[PBE+D3] H4B2O4 (space group P21/c): V/N = 9 Å^3/atom; vs observed: volume = 8.98 Å³/atom (273 K, diffraction)
[r2SCAN] CaZnOS (space group No. 186): V/N = 17 Å^3/atom